How well do first-principles methods describe alpha-Zn2P2O7 (C2/c)?

Volume
- expt.: 11.02 Å³/atom (350 K, diffraction)
- calculated, r2SCAN: 11.07 Å³/atom